Simulation summary

Task: estimate the r2SCAN+rVV10 result for monoclinic O₇Ti₂W (C2/m).
Answer: V/N 12.5 Å³ per atom

Task: estimate the r2SCAN meta-GGA result for orthorhombic NaO₄V₂ (Pnma).
Answer: V/N 10.0 Å³ per atom
When NaO4V2 (C2/c) is measured, the volume is 11.58 Å³/atom (293 K, diffraction).